CeGaO3 (Pnma)
functional: DFT-HSE06
remark: doubtful
calculated E_gap: 3.22 eV

monoclinic Sr₂Sb₂O₂Te₃ (C2/m, No. 12)
functional: DFT-PBEsol
remark: doubtful: the gap is so narrow that the bands may be inverted
directionally averaged hole effective mass (harmonic mean): 0.225 m_0

Nb2SSeTe2 (P3m1), neutral Se vacancy, 24-atom cell, from the pure elements
functional: r2SCAN+rVV10
remark: doubtful: it includes the strain energy of another functional's geometry
E_f: 2.57 eV

paraelectric SbSI
functional: HSE06+D3(BJ)
calculated largest Eg near the Fermi energy: 2.296 eV
calculated occupied-unoccupied gap: 2.296 eV
observed: band gap 1.89 eV (paraelectric orthorhombic Pnma, single crystal, 300 K, optical absorption spectroscopy)

monoclinic NiCs₄O₄ (C2/m, No. 12)
functional: DFT (LDA)
remark: doubtful: it includes the strain energy of another functional's geometry
formation enthalpy: -1.46 eV/atom

tetragonal AgCo₂S₄ (I4₁/amd, No. 141), substitutional B impurity at the S site, 1 in 16
functional: PET-OMAD-S (machine-learned potential)
substitutional energy: 2.53 eV

monoclinic Cd₃LiRbO₄ (Cm, No. 8)
functional: DFT-r2SCAN
directionally averaged hole effective mass (harmonic mean): 1.084 m_0

RbKCd2As2 (P-3m1), neutral K-on-Rb antisite, 24-atom cell, from the pure elements
functional: MS0
E_f: 0.01 eV

tetragonal CaSr₄S₅ (I4/mmm, No. 139), (100) surface, 8.4 Å film
functional: optB88-vdW
calculated smallest valence-to-conduction band gap at the same k-point: 2.064 eV

cubic IrCa₆Sr₂ (Fm3̄m, No. 225), (111) surface, 6.5 Å film
functional: DFT-HSE06
remark: doubtful
work function: 2.69 eV

Nb2WVS8 (Pmm2)
functional: HSE06+D3(BJ)
calculated E_gap: 0.00 eV

monoclinic Pb₄Au₂Sr₃ (C2/m, No. 12)
functional: DFT-HSE06
D(E) averaged from about 0.4 eV below to about 0.4 eV above EF: 0.331 states/eV per atom